Simulation summary

According to GGA-PBE, ordered Ge0.5Si0.5O2 in Cmmm, No. 65 (using the HfSiO4 cell parameters) has a lowest optical phonon at the zone centre (negative if imaginary) of 58.79 cm⁻¹.
At the PBE+D3(BJ) level, ordered InSe0.5S0.5 in P-3m1, No. 164 ((0001)-plane biaxial strain: -1.5%) shows a lowest optical phonon at the zone centre (negative if imaginary) of 21.94 cm⁻¹.
In the lab, LiGaO2 (Pna21) shows an electronic permittivity of 2.9 (along b, spectroscopic ellipsometry) and a refractive index of 1.7399 (at 1064 nm, middle principal value). At the LDA level, LiGaO2 in P6_3/mmc, No. 194 shows a lowest optical phonon at the zone centre (negative if imaginary) of -219.9 cm⁻¹, a mean electronic relative permittivity of 3.529, a long-wavelength refractive index (mean over directions) of 1.879 and a birefringence (extraordinary less ordinary index) of -0.209.
At the SevenNet-l3i5 (machine-learned potential) level, wurtzite ZnO in P63mc (+2% uniaxial strain along [1-100]) shows a lowest optical phonon at the zone centre (negative if imaginary) of 90.91 cm⁻¹.
According to GGA-PBE, a sheet of NiCl2 (+2.4% biaxial strain in its plane) has a lowest optical phonon at the zone centre (negative if imaginary) of 156.6 cm⁻¹.
According to SevenNet-0+D3(BJ) (machine-learned potential), RbLuSe2 in R-3m, No. 166 (uniaxially strained by -3% along [0001]) has a lowest optical phonon at the zone centre (negative if imaginary) of 68.50 cm⁻¹.
At the GFN1-xTB (tight binding) level, HfSi5C6 in P3m1, No. 156 shows a lowest optical phonon at the zone centre (negative if imaginary) of 47.46 cm⁻¹.
At the GGA-PBE level, PbSrZr2O6 in I-42m, No. 121 shows a lowest optical phonon at the zone centre (negative if imaginary) of -91.01 cm⁻¹.
According to EAM (force field), AgCo3 in Pmmm has a lowest optical phonon at the zone centre (negative if imaginary) of 114.2 cm⁻¹.
According to optB88-vdW, SnHgSeTe in R3m, No. 160 has a lowest optical phonon at the zone centre (negative if imaginary) of 54.81 cm⁻¹.
At the SevenNet-l3i5 (machine-learned potential) level, RuFe in Cmmm, No. 65 shows a lowest optical phonon at the zone centre (negative if imaginary) of -88.79 cm⁻¹.
At the PET-OMat-S (machine-learned potential) level, Nb2CrN3 in P-6m2, No. 187 shows a lowest optical phonon at the zone centre (negative if imaginary) of 75.83 cm⁻¹.